Calculated properties

YZnAl4 (F-43m) was studied in DFT-PBEsol, where its atomic volume equals 19 Å³ per atom.
Zr3TiNb2Ge4 (Amm2) was studied in r2SCAN+rVV10, where its calculated bandgap energy equals 0.0 eV.
Within HSE06+D3, tellurite (TeO$_{2}$) (uniaxial strain ε = +1.6% along [001]) is found to have a calculated lowest direct bandgap of 3.470 eV. When unstrained TeO2 (Pbca) is measured, the optical gap is 3.7 eV (optical absorption).
Na2ScCrO4 (P2/m) was studied in DFT-r2SCAN, where its atomic volume equals 11 Å³ per atom.
CuYP$_{2}$S$_{6}$ (#163) was studied in rev-vdW-DF2, where its calculated lowest direct bandgap equals 1.320 eV.
C$_{16}$H$_{14}$IN$_{3}$S$_{2}$ (#1) was studied in r2SCAN+D3(BJ)-ATM, where its atomic volume equals 11 Å³ per atom.
Within MACE-MPA-0 (machine-learned potential), Sr9Cd4Bi9 (Pbam) (+1% biaxial strain in the (010) plane) is found to have an energy relative to the unstrained structure of 1.204 meV atom⁻¹ and an average in-plane stress (tensile positive) of 0.528 GPa.
Within optB88-vdW, MnPtCu2 (P4/mmm) (at 2.5 GPa) is found to have a net spin moment of 1.1 μB per atom.
Within DFT-PBEsol, Lu3Ta2N5O2 (I4/mmm) (remark: doubtful: the gap is so narrow that the bands may be inverted) is found to have a hole effective mass m$_{h}$* harmonically averaged over directions of 0.826 m₀.
Within DFT (LDA), Mn2PtIn3 (P4/mmm) is found to have a net spin moment of 1.0 μB per atom.
Nb8Au (I4/mmm) (+2% biaxial strain in the (001) plane) was studied in PET-OMAD-S (machine-learned potential), where its atomic volume equals 18 Å³ per atom.
Sn$_{3}$Te$_{4}$ (#166) (+1.5% (0001) biaxial strain) was studied in DFT (LDA), where its average DOS within approximately ±0.2 eV of the Fermi level equals 0.321 states/eV per atom, its energy relative to the unstrained structure equals 3.168 meV atom⁻¹ and its average in-plane stress (tensile positive) equals 1.039 GPa.
AgC2N3 (Pnma) (-1.5% biaxial strain in the (001) plane) was studied in DFT-r2SCAN, where its calculated bandgap energy equals 3.8 eV.
Within DFT-PBEsol, Ir$_{3}$Ge$_{4}$ (#166) is found to have a formation energy of -0.2 eV per atom.
Within PET-OMAD-S (machine-learned potential), Ge2Sn2Se3Te (P4mm) (remark: without LO-TO splitting) is found to have a highest-frequency Γ mode without LO–TO splitting of 165 cm-1.
scheelite VLuO$_{4}$ (uniaxial strain ε = +1.6% along [100]) was studied in DFT-PBEsol, where its hole effective mass m$_{h}$* harmonically averaged over directions equals 1.953 m₀, its energy relative to the unstrained structure equals 1.340 meV atom⁻¹ and its uniaxial normal stress (compression negative) equals 2.576 GPa.
Co$_{2}$YSi$_{2}$ (#139) was studied in DFT (LDA), where its average DOS within approximately ±0.4 eV of the Fermi level equals 0.623 states/eV per atom.
CoRh$_{4}$Si$_{2}$ (#166) (magnetic moments in a 120° spiral) was studied in DFT-HSE06, where its net spin moment equals 0.0 μB per atom.
M'-TaLuO$_{4}$ was studied in HSE06+BSE (remark: doubtful), where its binding energy of the first direct exciton equals 1.273 eV, its E$_{X}$ (lowest bright state) equals 5.249 eV, its energy at which optical absorption first reaches 10 per micrometre equals 5.170 eV, its R at 589 nm equals 13.00 % and its 589 nm refractive index equals 2.127.
TaS$_{2}$ (#166) (uniaxial strain ε = -1% along [11$\bar{2}$0]) was studied in rev-vdW-DF2, where its calculated bandgap energy equals 0.0 eV.
Within DFT-r2SCAN, Ni4Ag5 (I4/mmm) is found to have an average DOS within approximately ±0.2 eV of the Fermi level of 0.563 states/eV per atom, a spin polarization around the Fermi energy of -47.72 %, a Hill shear modulus of 43.76 GPa, a Hill-averaged Young's modulus of 117.8 GPa, a C$_{11}$ of 189.5 GPa and a C$_{12}$ of 76.62 GPa.
Within MACE-MPA-0 (machine-learned potential), TaCoCu4 (F-43m) is found to have a polycrystalline longitudinal sound velocity of 5.195 km/s, an aggregate shear-wave velocity V$_{S}$ of 2.673 km/s and a θ$_{D}$ from elastic constants of 386.1 K.
CsGeTaS$_{5}$ (#2) (+3.6% equibiaxial strain in (001), other strain components zero) was studied in DFT-HSE06, where its calculated lowest direct bandgap equals 2.059 eV.
Within MACE-MPA-0 (machine-learned potential), CsCN (#59) (remark: without LO-TO splitting) is found to have a highest-frequency Γ mode without LO–TO splitting of 2119 cm-1.
Within DFT-HSE06, Ni$_{3}$Ti$_{3}$Si$_{2}$Ge (#174) (in the Ti$_{3}$Pd$_{3}$Si$_{2}$Ge lattice) is found to have an average DOS within approximately ±0.2 eV of the Fermi level of 0.295 states/eV per atom.
Hf4GaO8 (F-43m) was studied in DFT-r2SCAN, where its atomic volume equals 15 Å³ per atom.
Within rev-vdW-DF2, Sn$_{2}$ZnO$_{3}$ (#99) is found to have an electron band mass of 0.92 m₀.
PdTlCsSe$_{2}$ (#44) was studied in DFT-PBEsol, where its atomic volume equals 29 Å³ per atom.
Sn$_{6}$Cu$_{3}$Au$_{2}$Co (#156) was studied in SCAN, where its average DOS within approximately ±0.4 eV of the Fermi level equals 0.406 states/eV per atom.
Within DFT-HSE06, AuCs$_{4}$H$_{3}$ (#69) (Fmmm-ordered) is found to have a calculated bandgap energy of 2.6 eV.
Ni$_{4}$CoFe$_{3}$ (#12) (in the Fe$_{3}$CoPd$_{4}$ lattice) was studied in DFT-r2SCAN, where its average DOS within approximately ±0.2 eV of the Fermi level equals 0.751 states/eV per atom, its spin polarization around the Fermi energy equals -63.34 % and its largest local spin magnetic moment μ$_{spin}$ equals 3.191 μ_B.
Within r2SCAN+SOC, Ga$_{3}$Ti (#221) (in the TiAl$_{3}$ lattice) is found to have an average DOS within approximately ±0.2 eV of the Fermi level of 0.537 states/eV per atom.